Computed values

According to rSCAN, intermetallic Nb₃Al₅ [Pmmm] (remark: doubtful: it includes the strain energy of another functional's geometry) has a ΔHf of -0.37 eV/atom. According to DFT (PBE), Sr₂ZrTiO₆ (strontium zirconium titanium oxide) [Fm3̄m] has a ΔHf of -3.21 eV/atom. According to PET-MAD-S 1.6 (machine-learned potential), Hg₂TeS [Fmmm] has a ΔHf of 0.11 eV/atom. At the MACE-MPA-0 (machine-learned potential) level, SiO₂ [P6₃22] shows a ΔHf of -2.98 eV/atom. In the lab, SiO2 (P3121) shows a formation enthalpy of -910.9 kJ/mol, or -3.147 eV/atom (298 K, Kubaschewski thermochemical tables). According to DFT (PBE), V₅GeSi₂ [I4/mcm] has a ΔHf of -0.49 eV/atom. At the DFT (PBEsol) level, Hf3Ti3N4O6 [Cm] shows a ΔHf of -2.66 eV/atom. At the PBE+D3(BJ) level, Bi₂Sb₂S₃Te₃ [R3m] shows a ΔHf of -0.31 eV/atom. According to DFT (PBEsol), a sheet of BiSbSeTe2 has a ΔHf of -0.20 eV/atom. According to DFT (PBEsol), Pb₂V₂O₇ (lead vanadium oxide) [Fd3̄m] (remark: doubtful: it includes the strain energy of another functional's geometry) has a ΔHf of -1.86 eV/atom. In experiments on Pb2V2O7 (P21/c), the formation enthalpy is -2133 kJ/mol, or -2.01 eV/atom (298 K). At the DFT (PBE) level, Pt₅B₄ (platinum boride) [P6₃/mmc] (remark: doubtful: it includes the strain energy of another functional's geometry) shows a ΔHf of 0.00 eV/atom. At the rSCAN level, Ca₂IrO₄ (calcium iridium oxide) [Cmce] (remark: doubtful: it includes the strain energy of another functional's geometry) shows a ΔHf of -2.24 eV/atom. According to SevenNet-0 (machine-learned potential), VCrCN [R3m] has a ΔHf of -0.49 eV/atom. At the DFT (PBEsol) level, intermetallic Mn₃Fe₃Ni₄ [P4/mmm] (remark: doubtful) shows a ΔHf of -0.01 eV/atom. At the DFT-LDA level, HgSnSeTe [Pm] shows a ΔHf of -0.21 eV/atom. According to DFT (PBE), Ga₅AlAs₆ (gallium aluminum arsenide) [C222] has a ΔHf of -0.37 eV/atom. At the DFT (PBEsol) level, K₂MgF₄ (potassium magnesium fluoride) [I4/mmm] shows a ΔHf of -3.16 eV/atom.